Formula; Space group; Case; Method; Result; measured
C14H16Cl2N2O6; P-1; -; r2SCAN+D3(BJ)-ATM; volume 10 A^3/atom; volume 9.91 Å³/atom (180 K, diffraction)
Ca2Ni6Cu3Ag; Imm2; +1.5% uniaxial strain along [001], other dimensions held; r2SCAN; "DOS within ~0.4 eV of E_F 0.964 states/eV per atom; total energy per atom referenced to zero strain 1.734 meV/atom; uniaxial stress σ (positive in tension) 2.661 GPa"; -